Task: estimate the PET-MAD-S 1.6 (machine-learned potential) result for RbAlO2 (Fd-3m).
Answer: volume 16.1 Å³ per atom
When it is measured, the volume is 15.47 Å³/atom (diffraction).